α-quartz SiO2 (P3221), +1.6% biaxial strain in the (0001) plane / GW (G0W0@PBE) / calculated E$_g$ (direct): 8.996 eV; vs measured: unstrained SiO2 (P42/mnm): optical gap = 8.75 eV (single crystal, 290 K, optical absorption threshold)
orthorhombic LiBa2V2Ge (Fddd) / PBE / highest spin magnetic moment among all atomic sites: 0.000 μ_B
Fe$_5$Y (P6/mmm) / r2SCAN / calculated E$_g$: 0.00 eV
Mo$_3$Se$_4$Te$_2$, free-standing 2D crystal / r2SCAN (remark: doubtful: it includes the strain energy of another functional's geometry) / formation enthalpy: -0.36 eV atom⁻¹
In$_4$PbTe$_3$ (I4/mcm) / r2SCAN / formation enthalpy: -0.28 eV atom⁻¹
Sn2CS (P63/mmc) / LDA (remark: doubtful: it includes the strain energy of another functional's geometry) / formation enthalpy: 0.44 eV atom⁻¹
Ga$_2$Se$_2$Te, free-standing 2D crystal, in the Sb$_2$Se$_2$Te lattice / PBE / average nearest-neighbor distance ⟨d$_{NN}$⟩: 2.745 Å / distance between the outermost atomic planes: 5.932 Å / average distance from the Ga site to its 6 nearest neighbors: 2.826 Å
O$_8$Si$_3$Ti (R3m), [0001]–[1$\bar{1}$00] shear strain: +1.12% / rigid-ion Morse (force field) / total energy per atom referenced to zero strain: -1.040 meV atom⁻¹ / τ: 0.504 GPa
zinc-blende FeN (F$\bar{4}$3m) / LDA / average DOS within approximately ±0.2 eV of the Fermi level: 0.632 states/eV per atom / Fermi velocity averaged over the Fermi surface: 3.774 10⁵ m/s
CdAlInTe4 (I-4) / PBE / calculated E$_g$ (direct): 1.391 eV
GeSi$_3$VW (P4mm) / LDA+SOC (remark: doubtful: it includes the strain energy of another functional's geometry) / formation enthalpy: -0.35 eV atom⁻¹
ClCuGaP (I2$_1$2$_1$2$_1$), ε$_{biax}$ = -1.5% in the (001) plane / PET-OMAD-S (machine-learned potential) / V/N: 19.9 Å³ per atom